Computed values

LiLa2C3O9F in P-6m2 was studied in DFT-r2SCAN (remark: doubtful: two programs disagree under PBEsol), where its mean electron effective mass equals 1.80 m_e.

InAlZn2 in P4/mmm (constrained to the InAlSn2 lattice) was studied in DFT (LDA), where its density of states within about 0.2 eV of the Fermi level equals 0.447 states/eV per atom and its mean Fermi velocity equals 10.56 10⁵ m/s.

Ti4PdAg in Cmmm was studied in EAM (force field) (remark: doubtful: it relaxed to a cell whose proportions differ from the given one's by over 8%), where its lowest optical phonon at the zone centre (negative if imaginary) equals 119.9 cm⁻¹.

ZrRuNiZn in F-43m was studied in DFT-r2SCAN, where its volume equals 14.6 Å³/atom.

When Ni3S2 (R32) is measured, the volume is 13.50 Å³/atom (diffraction). Within DFT-r2SCAN, rhombohedral nickel subsulfide is found to have a volume of 13.1 Å³/atom.

Rb2PdH6 in Fm-3m (under 3 GPa) was studied in PBEsol+D3(BJ), where its static dielectric constant equals 5.1.

Within DFT-r2SCAN, LiScNiSi in F-43m (ε_biax = +2.4% in the (001) plane) is found to have a theoretical smallest direct gap of 1.111 eV.

PoSe2 in C2/m was studied in DFT (LDA) (remark: doubtful: it relaxed to a cell whose proportions differ from the given one's by over 8%), where its shear modulus (Hill average) equals 24.63 GPa, its Young's modulus (Hill average) equals 62.64 GPa and its Poisson's ratio (Hill average) equals 0.272.

ZnInPS in R3m was studied in PET-OMAD-S (machine-learned potential), where its shear modulus (Hill average) equals 30.93 GPa, its Young's modulus (Hill average) equals 80.33 GPa, its elastic constant C11 equals 114.7 GPa, its elastic constant C12 equals 45.01 GPa, its elastic constant C13 equals 37.53 GPa and its elastic constant C33 equals 129.1 GPa.

Hg2BrI in P42cm was studied in r2SCAN+D3(BJ), where its volume equals 32.9 Å³/atom.

TiV2C2 in Immm was studied in DFT-HSE06, where its formation energy equals -0.81 eV/atom.

Within r2SCAN+D3(BJ), ZrWS4 in Cm is found to have a density of 5.624 g/cm³, a mean distance to the nearest neighbour of 2.442 Å, a lattice constant a of 12.37 Å, a lattice constant b of 3.322 Å, a lattice constant c of 5.891 Å and a β of the conventional cell of 100.2 °.

Within PET-OMat-S (machine-learned potential), TiV2C in Cmcm is found to have a lowest optical phonon at the zone centre (negative if imaginary) of 181.4 cm⁻¹.

Within DFT-HSE06, SrO3 in Aea2 (+1.5% shear strain between [100] and [010]) is found to have a theoretical band gap of 4.42 eV.

CaNiC2 in Amm2 was studied in HSE03 (remark: doubtful), where its theoretical smallest direct gap equals 0.794 eV.

Ca8N2Sb2TeSe in Amm2 was studied in MACE-MPA-0 (machine-learned potential), where its shear modulus (Hill average) equals 32.66 GPa, its Young's modulus (Hill average) equals 79.79 GPa, its Poisson's ratio (Hill average) equals 0.221, its longitudinal speed of sound in a polycrystal equals 4.966 km/s, its transverse speed of sound in a polycrystal equals 2.970 km/s and its elastic Debye temperature equals 332.1 K.

Within PET-MAD-S 1.6 (machine-learned potential), CdHgZnSe3 in P3m1 is found to have a formation energy of -0.61 eV/atom.

Within vdW-DF-cx, ScPt2Cu in I4/mmm is found to have a formation energy of -0.88 eV/atom.

Within PBE0-1/3, ScAl3N4 in R3m is found to have a theoretical smallest direct gap of 5.870 eV.

Within DFT-r2SCAN, Cs2KMoBr4F2 in I4/mmm (remark: doubtful) is found to have a hole mass (harmonic mean over directions) of 4.370 m_e.

Within rev-vdW-DF2, Ba2Zn3Ag in R-3m is found to have a formation energy of -0.17 eV/atom.

Experiment gives BeTe (F-43m) a band gap of 2.8 eV (zinc blende, 300 K, indirect, optical reflection). Within DFT-HSE06, zinc blende beryllium telluride is found to have a theoretical band gap of 2.70 eV.

InSnBi in F-43m was studied in DFT-PBEsol, where its lowest optical phonon at the zone centre (negative if imaginary) equals 51.00 cm⁻¹.

Within DFT (LDA), AlB2-type MgB2 in P6/mmm (remark: without LO-TO splitting) is found to have a highest zone-center phonon frequency of 708 cm-1.